Calculated properties

Cu6STe5 (Pmm2, No. 25), ε_biax = +0.5% in the (001) plane by PBE+D3(BJ) -> longest distance from Cu to its first shell of neighbours 2.706 Å, strain normal to the (001) plane -0.721 %
Rb2Ge2H5Br (P4/mmm, No. 123) by r2SCAN (remark: doubtful) -> density of states within about 0.2 eV of the Fermi level 0.049 states/eV per atom
TiB (Pnma), -2% biaxial strain in the (001) plane by PBEsol -> lattice constant a 5.939 Å, lattice constant b 2.973 Å, lattice constant c 4.567 Å, density 4.832 g/cm³, mean distance to the nearest neighbour 2.034 Å, shortest distance from Ti to its first shell of neighbours 2.294 Å; vs experimental value: TiB (Pnma): a = 6.14, b = 3.06, c = 4.57 Å (polycrystal, Debye-Scherrer X-ray powder diffraction, on the paper's own axes); unstrained TiB (Pnma): density 4.5 g/cm³
Re2Mo2S7Se (P3m1, No. 156) by PBE+D3(BJ) -> density 6.974 g/cm³, mean distance to the nearest neighbour 2.407 Å, lattice constant a 3.137 Å, lattice constant c 24.24 Å, mean distance from the Re site to its 6 nearest neighbours 2.434 Å
Ta6ZrC7 (Immm, No. 71) by r²SCAN+rVV10 -> density of states within about 0.4 eV of the Fermi level 0.289 states/eV per atom
ScIn2GaO6 (R3, No. 146) by AM05 -> calculated smallest direct gap 2.424 eV
PbRuSe4 (Cmmm, No. 65) by PBEsol -> density of states within about 0.4 eV of the Fermi level 1.216 states/eV per atom, largest spin moment on one atom 0.002 μB
4H-SnS2, ε_biax = -1.6% in the (0001) plane by HSE06 -> calculated band gap 2.03 eV; vs experimental value: unstrained SnS2 (4-layer polytype, P63mc): band gap 2.22 eV (optical absorption)
IrRuNi6Si8 (Pm) by PBEsol -> density 7.323 g/cm³, mean distance to the nearest neighbour 2.298 Å, lattice constant a 5.405 Å, lattice constant b 3.099 Å, lattice constant c 11.78 Å, β of the conventional cell 90.00 °
Cs3Cl2Br (Immm), -1.2% uniaxial strain along [100] by PBEsol (remark: without LO-TO splitting) -> highest zone-center phonon frequency 116 cm-1
GeSb2S4 (R3m) by r2SCAN (remark: doubtful: the gap is so narrow that the bands may be inverted) -> hole mass (harmonic mean over directions) 0.417 m_e
In3GaO6 (R-3, No. 148), R-3 site ordering, fraction of unlike pairs = 12% by r²SCAN0 -> calculated band gap 4.09 eV
GaAlBAs3 (C2221, No. 20) by PBE -> volume 19.9 Å³/atom
InGaNAs (P3m1, No. 156), ε_biax = -1% in the (11-20) plane by r2SCAN -> volume 18.7 Å³/atom
Ge3C (P-4m2, No. 115) by PBE -> density of states within about 0.2 eV of the Fermi level 0.110 states/eV per atom
GaScO3 (R3m), on the lattice of GaAlO3 by r2SCAN -> hole mass (harmonic mean over directions) 1.421 m_e